Computed values

With GGA-PBE, we obtain for Nb2WMo3 (Cmm2) an average DOS within approximately ±0.2 eV of the Fermi level of 0.569 states/eV per atom.

With HSE, we obtain for the (111) surface of Cu2O (Pn-3m) (9.8 Å film) a calculated bandgap energy of 1.9 eV. Experimentally, bulk Cu2O (cuprite, Pn-3m) has a band gap of 2.17 eV (single crystal, 1.2 K, optical absorption).

With GGA-PBEsol, we obtain for a (11-20)-oriented GaAlNP surface (R3m) (5.1 Å thick) an average nearest-neighbor distance of 1.916 angstrom, an extent of the slab's atomic coordinates along the surface normal of 4.115 angstrom and a shortest nearest-neighbor distance of 1.714 angstrom.

With r²SCAN, we obtain for PdPt3Al3Ge (P1) (remark: doubtful: it includes the strain energy of another functional's geometry) a Pd4Al3Ge–Pt4Al3Ge mixing energy (R3 endmembers as reference) of -12.17 meV/atom.